r2SCAN run on CaBiO2Cl in #11 finished: calculated band-gap energy = 4.00 eV
r2SCAN run on CdSnF6 in #148 finished: cell volume per atom = 15.0 A^3/atom [experimental value: volume = 15.06 Å³/atom (diffraction)]
r2SCAN run on skutterudite nickel triphosphide finished: calculated band-gap energy = 0.00 eV
r2SCAN run on MgZrSe2 in #194 finished: formation enthalpy = -1.43 eV per atom